Simulation summary

formula & space group & experimental value & theory & ΔH_f [eV atom⁻¹] \\
\hline
Sr5Ge3 & I4/mcm, #140 & - & r2SCAN & -0.66 \\
hexagonal La2O2S & P-3m1, #164 & formation enthalpy -1724 kJ/mol (powder, average of compiled experimental values) & r2SCAN & -3.44 \\
KAlTe2 & I-42d, #122 & - & r2SCAN & -0.93 \\
KGeSiH & P3m1, #156 & - & r2SCAN & -0.16 \\
ZnBe3Se4 & I-42m, #121 & - & r2SCAN & -0.90 \\
CaTa4O11 & P6322 & - & r2SCAN & -3.22 \\
CaNiAl4 & Cmcm, #63 & - & r2SCAN & -0.43 \\
Ni2SbTe2 & P-3m1, #164 & - & r2SCAN+rVV10 & -0.08 \\
W2Os2Al11 & P-1 & - & r2SCAN & -0.33 \\
CaMg3Pd2 & P6/mmm, #191 & - & PBEsol & -0.48 \\
BiAl2S4 & P4/nnc, #126 & - & r2SCAN & -1.03 \\
Na2(ClO4)Cl & P4/nmm, #129 & NaClO2 (C2/c): formation enthalpy -72.65 kcal/mol, or -0.7876 eV/atom (298 K) & r2SCAN & -0.98 \\